Simulation summary

* orthorhombic Bi2PdCs2 (Cmcm): PBE0 calculated bandgap 1.6 eV
* orthorhombic AgCuRh2Zr8 (Pmmm), superlattice with 1/1 periodicity: WC calculated bandgap 0.0 eV
* Mn2CoGa (F-43m): LAK calculated bandgap 0.0 eV; vs experimental value: band gap = 0 eV (metallic, no gap)
* orthorhombic ZrCuNaS3 (Cmcm): LDA calculated bandgap 0.5 eV; vs experimental value: band gap = 1.4 eV (powder, diffuse reflectance)
* CuPt-ordered Al0.5Ga0.5As (R3m): HSE06 calculated bandgap 1.7 eV
* tetragonal Pt3Pd3Ta2Mg4 (P4/mmm), superlattice with 1/1 periodicity: HSE06 calculated bandgap 0.0 eV
* tetragonal ordered Ti0.5Zr0.5TaGe (I4mm): PBEsol calculated bandgap 0.0 eV
* TiGaRuIr (P3m1), 3 + 3 superlattice: r2SCAN calculated bandgap 0.0 eV
* hexagonal CuGdSi (P63/mmc): PBEsol+SOC calculated bandgap 0.0 eV
* monoclinic Pd2Pt2W (C2/m): GAM calculated bandgap 0.0 eV
* orthorhombic RhZr (Cmmm): LDA calculated bandgap 0.0 eV; vs experimental value: RhZr (phase not stated): band gap = 0 eV (a metal, no gap)
* 4Hb-TaS2 (P63/mmc): MGGAC calculated bandgap 0.0 eV